Computed values

Task: estimate the PET-MAD-S 1.6 (machine-learned potential) result for LiScTaCoCu$_2$Al$_3$ in Pm (-1.6% (001) biaxial strain).
Answer: cell volume per atom 15 Å3/atom

Task: estimate the r2SCAN result for Ni$_3$Li in Pmm2.
Answer: local orbital moment on the most magnetic species 0.044 Bohr magnetons, Poisson's ratio (Voigt–Reuss–Hill average) 0.312, v$_L$ (polycrystal) 5.617 km/s, S-wave velocity of the polycrystalline material 2.934 km/s and θ$_D$ from elastic constants 445.0 K

Task: estimate the OFR2 result for MoRu$_4$Co$_3$ in Cmm2 (at a pressure of 3 GPa).
Answer: average DOS within approximately ±0.2 eV of the Fermi level 1.010 states/eV per atom, spin polarization around the Fermi energy -2.48 % and largest local magnetic moment (spin contribution) 0.904 Bohr magnetons

Task: estimate the LAK result for BaSrAg2O8 in P1.
Answer: calculated E$_g$^dir 1.218 eV

Q: What does HSE12s give for TlSnSbBr6 in P312?
A: The calculated band gap E$_g$ is 2.7 eV.

Task: estimate the vdW-DF-C09 result for Ir$_3$CuAl$_4$ in I4/mmm (I4/mmm configuration, 50% heteroatomic pairs).
Answer: average DOS within approximately ±0.4 eV of the Fermi level 0.257 states/eV per atom

Q: What does r2SCAN give for Zr$_5$S$_4$ in I4/m (+0.75% (001) biaxial strain)?
A: The cell volume per atom is 21 Å3/atom.

Q: What does r2SCAN give for SnReF$_6$ in R$\bar{3}$ (lattice parameters set to PbReF$_6$ values)?
A: The effective mass of electrons is 1.98 mₑ.

Q: What does PBEsol give for Nb$_2$WMo$_4$ in Fmm2 (uniaxially strained by +3.6% along [010], zero transverse strain)?
A: The average DOS within approximately ±0.2 eV of the Fermi level is 0.569 states/eV per atom, the strain-induced change in total energy is 22.18 meV atom⁻¹ and the uniaxial stress (tension positive) is 12.27 GPa.

Q: What does PBEsol give for In$_3$GaAl$_2$As$_5$P in Cm?
A: The hole conductivity effective mass (directional harmonic mean) is 0.105 mₑ and the median energy of optical transitions is 3.620 eV.

Q: What does r2SCAN give for stillwellite-type strontium borophosphate?
A: The crystallographic density D$_x$ is 3.747 g/cm^3, the average distance from each atom to its closest neighbor is 1.611 Å, the lattice parameter along the a axis is 6.860 Å, the c lattice constant is 6.830 Å and the average Sr-site bond length (10 nearest neighbors) is 2.713 Å.
When it is measured, the density is 3.77 g/cm³ (trigonal, experimental density) and a = 6.885, c = 6.87 Å (diffraction).

Task: estimate the PBEsol+DMFT result for CV2 in Pbcn (-2% uniaxial strain along [100]).
Answer: maximum long-time d-shell magnetic moment in the paramagnetic phase 0.131 Bohr magnetons, largest unscreened (instantaneous) d-shell local moment 1.789 Bohr magnetons and mass enhancement m*/m 1.218

Q: What does r2SCAN give for RhCu7 in P-6m2 (at 5 GPa)?
A: The average DOS within approximately ±0.2 eV of the Fermi level is 0.364 states/eV per atom.

Task: estimate the HSE06 result for quicklime (CaO) in Pm$\bar{3}$m (at a pressure of 2 GPa).
Answer: effective mass of electrons 0.58 mₑ
Experimentally, CaO (phase not stated) at ambient pressure has an electron mass of 0.5 m_e (700 K, Hall mobility).

Task: estimate the rev-vdW-DF2 result for 1T-hafnium diselenide in P$\bar{3}$m1.
Answer: effective mass of electrons 0.42 mₑ

Q: What does PBEsol give for Mg$_3$HgZn$_2$S$_6$ in P1 (P1 configuration, 50% heteroatomic pairs)?
A: The ΔE$_f$ is -1.0 eV per atom.

Task: estimate the PBEsol result for Fe$_2$Co$_7$Pt$_3$ in Cm (lattice parameters set to Fe$_2$Co$_7$Ni$_3$ values).
Answer: average distance from each atom to its closest neighbor 2.356 Å and average Pt-site bond length (12 nearest neighbors) 2.518 Å

Task: estimate the LDA result for GaAl$_2$Sb$_3$ in P3m1 (P3m1 configuration, 33% heteroatomic pairs) (remark: doubtful: it includes the strain energy of another functional's geometry).
Answer: total-energy difference E − E(ordered P63mc) -0.180 meV atom⁻¹

Q: What does PBEsol give for lead selenide (PbSe) in R3m?
A: The effective mass of electrons is 0.85 mₑ.
Experimentally, PbSe (Fm-3m) has an electron mass of 0.07 m_e (300 K).

Q: What does SevenNet-0 (machine-learned potential) give for YLiGa in C2/m (remark: doubtful: it relaxed to a cell whose proportions differ from the given one's by over 8%)?
A: The ΔE$_f$ is -0.4 eV per atom.

Task: estimate the PBEsol result for MnFePdNi in P2/m (remark: not the ground state).
Answer: lattice parameter along the a axis 4.434 Å, cell parameter along the b axis 2.666 Å, c lattice constant 4.437 Å, crystallographic density D$_x$ 9.156 g/cm^3, average distance from each atom to its closest neighbor 2.587 Å and ∠(a, c) of the conventional cell 107.4 °

Task: estimate the LDA result for NaLiMnS2 in Cm.
Answer: total magnetic moment per atom 0.0 μB per atom

Q: What does r2SCAN give for LiSeAsO in Cm?
A: The effective mass of electrons is 0.15 mₑ.

Q: What does LDA give for K2NiF4-type Ca2GeO4 in I4/mmm (+1.5% biaxial strain in the (100) plane)?
A: The hole conductivity effective mass (directional harmonic mean) is 1.246 mₑ.